Computed values

Q: What does DFT (PBE) give for monoclinic Nb$_{3}$Co$_{5}$Ni$_{3}$ in Cm, no. 8?
A: The volume is 12 Å³ per atom.

Task: estimate the DFT (PBEsol) result for P substituting for Ge in SnGe in F-43m (6.25% P).
Answer: lattice constant a 6.115 Å, mean distance from the doped site to its 4 nearest neighbours 2.626 Å and change in volume per atom 0.272 %

Q: What does DFT (PBE) give for monoclinic ordered Sn$_{0.2}$Si$_{0.8}$C in Cm, no. 8?
A: The lattice constant a is 5.529 Å, the lattice constant b is 3.192 Å, the lattice constant c is 13.28 Å, the density is 4.166 g/cm³, the mean distance to the nearest neighbour is 1.911 Å and the mean distance from Sn to its 4 nearest neighbours is 2.102 Å.

Task: estimate the DFT (PBEsol) result for the (11-20) surface of HgZnS2 in P3m1 (3.9 Å film).
Answer: ionization potential 6.1 eV

Q: What does DFT (PBEsol) give for a (001)-oriented monoclinic zinc tungsten oxide surface (4.9 Å film)?
A: The electron affinity is 4.0 eV.

Task: estimate the DFT (PBE) result for a (010)-oriented orthorhombic VW$_{3}$Si$_{8}$ surface in Immm, no. 71 (7.9 Å film).
Answer: work function 4.4 eV

Task: estimate the DFT (PBEsol) result for a (100)-oriented tetragonal NaAlSi surface in P4/nmm, no. 129 (12.3 Å film).
Answer: mean distance to the nearest neighbour 2.701 Å, distance between the film's outermost nuclei 10.30 Å and shortest distance between two atoms 2.439 Å

Q: What does MACE-MPA-0 (machine-learned potential) give for a (11$\bar{2}$0)-oriented trigonal CdHgZnTe$_{3}$ surface in P3m1, no. 156 (6.7 Å film)?
A: The surface energy is 0.1 J/m².

Task: estimate the DFT (PBEsol) result for the (11-20) surface of InAu2Bi in P-6m2 (4.4 Å film) (remark: doubtful).
Answer: density of states within about 0.2 eV of the Fermi level 0.691 states/eV per atom

Q: What does DFT (r2SCAN) give for orthorhombic K$_{2}$NiAs$_{2}$ in Cmcm, no. 63?
A: The shear modulus (Hill average) is 13.94 GPa, the Young's modulus (Hill average) is 35.14 GPa, the Poisson's ratio (Hill average) is 0.261, the longitudinal speed of sound in a polycrystal is 3.454 km/s, the transverse speed of sound in a polycrystal is 1.966 km/s and the elastic Debye temperature is 218.5 K.

Task: estimate the optB88-vdW result for a sheet of monoclinic ordered HfSe$_{1.5}$Te$_{0.5}$ in Cm, no. 8 (2 layers) (remark: doubtful).
Answer: density of states within about 0.2 eV of the Fermi level 0.101 states/eV per atom

Task: estimate the rVV10 result for a neutral Cr vacancy (site 2 of 2) in GeCr2SiTe6 in R3 (30-atom cell).
Answer: mean outward shift of the defect site's first shell of neighbours 0.094 Å and largest shift of a host atom 0.119 Å

Task: estimate the hybrid DFT (HSE06) result for a (010)-oriented monoclinic ordered Hf$_{0.5}$Zr$_{0.5}$O$_{2}$ surface in Pc, no. 7 (15.7 Å film).
Answer: computed band gap 5.3 eV

Q: What does DFT (PBEsol) give for trigonal Al$_{2}$InGa$_{3}$Sb$_{6}$ in P31m, no. 157?
A: The energy of formation is -0.1 eV per atom.

Task: estimate the DFT (PBE) result for a (001)-oriented fcc copper surface (7.1 Å film).
Answer: density of states within about 0.2 eV of the Fermi level 0.320 states/eV per atom

Q: What does DFT (PBE) give for paraelectric LiNbO3 in R-3c?
A: The lattice constant a is 5.222 Å, the lattice constant c is 13.78 Å, the density is 4.525 g/cm³, the mean distance to the nearest neighbour is 1.989 Å and the mean distance from Nb to its 6 nearest neighbours is 1.995 Å.
Experiment gives it a = 5.138, c = 13.499 Å (diffraction). Experiment gives LiNbO3 (ilmenite, R3c) a density of 4.628 g/cm³ (single crystal).

Q: What does hybrid DFT (HSE06) give for a (100)-oriented tetragonal ordered MgS$_{0.8}$Te$_{0.2}$ surface in I$\bar{4}$m2, no. 119 (4.1 Å film)?
A: The computed smallest direct gap is 2.020 eV.

Task: estimate the PW91 result for a (10$\bar{1}$0)-oriented wurtzite zinc telluride surface (3.8 Å film) (remark: doubtful: it includes the strain energy of another functional's geometry).
Answer: surface energy 0.2 J/m²
Experimentally, ZnTe (F-43m) has a surface energy of 0.56 J/m² ((110) face, fracture energy, fracture experiments).

Q: What does RPBE give for HfCo2 in Fd-3m?
A: The density of states within about 0.4 eV of the Fermi level is 1.283 states/eV per atom.

Task: estimate the DFT (PBEsol) result for a neutral missing tin atom (next to 6 S) in rhombohedral ordered SnS$_{1.75}$Se$_{0.25}$ in R3m, no. 160 (24-atom cell).
Answer: mean outward shift of the defect site's first shell of neighbours -0.290 Å and largest shift of a host atom 0.804 Å

Task: estimate the PBE+D3(BJ) result for claudetite (As2O3) in P21/c.
Answer: volume 16 Å³ per atom
When it is measured, the volume is 15.41 Å³/atom (diffraction).

Q: What does DFT (PBEsol) give for a (10$\bar{1}$0)-oriented rhombohedral ordered Ga$_{0.5}$In$_{0.5}$N surface in R$\bar{3}$m, no. 166 (4.5 Å film)?
A: The mean distance to the nearest neighbour is 1.977 Å, the distance between the film's outermost nuclei is 4.518 Å and the shortest distance between two atoms is 1.782 Å.

Task: estimate the DFT (PBEsol) result for orthorhombic TiNi$_{5}$BSi$_{2}$ in Amm2, no. 38.
Answer: energy of formation -0.5 eV per atom

Task: estimate the DFT (PBE) result for orthorhombic titanium monoboride (TiB) in Pnma, no. 62.
Answer: density of states within about 0.2 eV of the Fermi level 0.509 states/eV per atom